DFT results

wurtzite BN by GW (G0W0@PBEsol) => calculated lowest direct bandgap 10.25 eV [experimental value: BN (hexagonal layered, P63/mmc): smallest direct gap 6.36 eV (film, 300 K, photocurrent excitation spectroscopy)]
In6Se5S, 2D slab, -1.2% biaxial strain in its plane by DFT-PBEsol => calculated lowest direct bandgap 1.981 eV
rhombohedral ScInO3 (R3c), on the lattice of InGaO3 by DFT-HSE06 => calculated lowest direct bandgap 5.037 eV
orthorhombic CuF2 (Pbca), -1% uniaxial strain along [100] by HSEsol => calculated lowest direct bandgap 4.837 eV, maximum site-projected spin moment 0.806 μ_B [experimental value: unstrained CuF2 (monoclinic distorted rutile, P21/c): ordered moment 0.75 μB (for Cu, neutron powder diffraction)]
cubic BaZrO3 (Pm-3m), +1.2% uniaxial strain along [111] by GLLB-SC => calculated lowest direct bandgap 6.289 eV [experimental value: unstrained BaZrO3 (cubic perovskite, Pm-3m): smallest direct gap 5.3 eV (Γ-Γ)]
orthorhombic Sc2InN3 (Immm), -3% uniaxial strain along [010] by DFT-PBEsol => calculated lowest direct bandgap 1.374 eV
monoclinic Sc4O3S3 (P2/m), at 8 GPa by DFT-HSE06 => calculated lowest direct bandgap 0.771 eV
monoclinic In2GaAlN4 (Pm) by PBE0@PBE => calculated lowest direct bandgap 2.386 eV